Computed values

Task: estimate the r2SCAN result for Ti₆Sn₃N₄ (space group P6̄m2).
Answer: theoretical density 6.56 g/cc, energy of cohesion 5.64 eV atom⁻¹ and D(EF) 0.626 per eV per atom

Q: What does r2SCAN+rVV10 give for Cd₄Te₃S (space group Pmm2)?
A: The theoretical density is 5.62 g/cc, the energy above the convex hull of competing phases is 21 meV/atom and the energy of cohesion is 2.55 eV atom⁻¹.

Task: estimate the r2SCAN+rVV10 result for a neutral Te monovacancy (V(Te)) in Li₂Mo₃Te₄ (space group P1̄) (Te-rich).
Answer: E_f 2.56 eV

Q: What does rev-vdW-DF2 give for bismuth tellurium iodide (space group P3m1)?
A: The computed VBM–CBM gap is 1.11 eV.
As measured, it has an optical gap of 0.45 eV (295 K, indirect edge, includes participating phonon energy, absorption edge).

Task: estimate the HSE06 result for Gd₃Y₅O₁₂ (space group P1).
Answer: computed VBM–CBM gap 5.40 eV

Q: What does RPBE give for a NaNi₁₈CuIn₄₁(010) slab (space group P1)?
A: The O adsorption energy (RPBE) is 0.26 eV, the RPBE-calculated adsorption energy E_ads for CO is -1.40 eV and the ΔE_O* − ΔE_CO* from RPBE is 1.66 eV.

Q: What does r2SCAN give for a SrY₄Si₃O₁₃(011) slab (space group P2₁/m)?
A: The surface energy per unit area is 1.28 J m⁻².

Q: What does r2SCAN+rVV10 give for TlGeCl₃ (space group P2₁2₁2₁)?
A: The theoretical density is 4.50 g/cc, the energy above the convex hull of competing phases is 12 meV/atom and the energy of cohesion is 3.16 eV atom⁻¹.

Q: What does r2SCAN give for Zr₂Tl₂N (space group P3̄m1)?
A: The net magnetic moment μ is 0.00 μ_B/atom.

Task: estimate the r2SCAN result for NdTaO4 (space group I41/a).
Answer: atomic volume 13.5 Å^3/atom
In the lab, it shows a volume of 13.81 Å³/atom (diffraction).

Task: estimate the r2SCAN result for NbW₃ (space group Cmcm).
Answer: net magnetic moment μ 0.00 μ_B/atom

Task: estimate the r2SCAN result for LaCoN (space group P42/mmc).
Answer: ΔEf -0.85 eV atom⁻¹

Q: What does HSE06 give for ZnSb₂F₈ (space group C2/m)?
A: The computed VBM–CBM gap is 5.68 eV.

Q: What does r2SCAN give for ErMgPd (space group P6̄2m)?
A: The theoretical density is 7.86 g/cc, the energy above the convex hull of competing phases is -13 meV/atom and the D(EF) is 0.75 per eV per atom.

Q: What does r2SCAN+rVV10 give for AgZn₄S₄Cl (space group P2₁3)?
A: The theoretical density is 4.44 g/cc, the energy above the convex hull of competing phases is 67 meV/atom and the energy of cohesion is 3.20 eV atom⁻¹.

Task: estimate the r2SCAN result for Na₂GaAlO₄ (space group I4̄).
Answer: ΔEf -2.42 eV atom⁻¹